KNa2UF6 in R3 by r2SCAN+U -> average volume per atom 16.2 A^3/atom
CsCaI2Cl in P4/mmm by r2SCAN+rVV10 -> average electron effective mass 0.58 m_0
Mg2Zr3Rh3 in P63/mcm by DFT-r2SCAN -> bare plasma frequency ωpl 3.46 eV, root mean square (RMS) electron velocity on the Fermi surface 3.26 ×10⁵ m/s, product of resistivity and mean free path 14.8 ×10⁻¹⁶ Ω m², ωp,min 2.95 eV, largest principal plasma frequency 4.31 eV, ρ0λ along the best axis 10.0 ×10⁻¹⁶ Ω m²
CrMnRh2 in P4/mmm by DFT-r2SCAN -> average Bader charge of Cr 0.84 e, average Bader charge of Mn 0.69 e, average Bader charge of Rh -0.77 e
Ba3AlF9 in Pnma by DFT-r2SCAN -> elastic stiffness C44 11.0 GPa, elastic stiffness C55 28.5 GPa, elastic stiffness C66 23.7 GPa
Nb3Zn3N in Fd-3m by DFT-r2SCAN -> elastic stiffness C11 319 GPa, elastic stiffness C12 118 GPa, elastic stiffness C44 116 GPa
boron thiophosphate in I222 by DFT-r2SCAN -> bandgap (r2SCAN, SOC not included) 2.28 eV; vs measured: BPS4 (alloy, Ibam): band gap 3.3 eV (UV-vis-NIR spectroscopy)
Sr2Ag2Zn in C2/m by DFT-r2SCAN -> average volume per atom 27.5 A^3/atom